1. ZrTiWMn3 [P6_3mc]: r2SCAN calculated band gap 0.00 eV
2. Cs4WS5 [P2_1/m]: HSE06 calculated band gap 1.12 eV
3. CoTcO3 [R32]: r2SCAN calculated band gap 1.04 eV
4. Lu3RhO6 [Ia-3]: HSE06 calculated band gap 2.96 eV
5. BiAuTeSe [Cm]: r2SCAN+rVV10 calculated band gap 0.00 eV
6. Al8Cr3O15 [P2/m]: r2SCAN+U calculated band gap 2.14 eV
7. TiV5Ga2 [P-4m2]: r2SCAN calculated band gap 0.00 eV
8. CuGaO2 [Pna21]: r2SCAN calculated band gap 0.55 eV [expt.: band gap 1.47 eV (powder, diffuse reflectance absorption edge)]
9. Mn2CoB2 [P4/mbm]: r2SCAN calculated band gap 0.00 eV
10. V2AlAs3 [I4/mmm]: r2SCAN+rVV10 calculated band gap 0.00 eV
11. ZrMo2O6 [P2_1/c]: r2SCAN+rVV10 calculated band gap 0.00 eV
12. CdI2-type SiS2 [P-3m1]: HSE06 calculated band gap 2.22 eV
13. Mn2Sc2O7 [Fd-3m]: HSE06 calculated band gap 3.01 eV
14. ordered Mg0.75Zn0.25O [P-6m2]: HSE06 calculated band gap 4.14 eV
15. monoclinic Y2O3 [C2/m]: r2SCANh calculated band gap 5.45 eV [expt.: Y2O3 (Ia-3): optical gap 5.61 eV (polycrystal, Tauc analysis of the UV absorption edge)]
16. Ge3MoO8 [C2/m]: r2SCAN calculated band gap 0.52 eV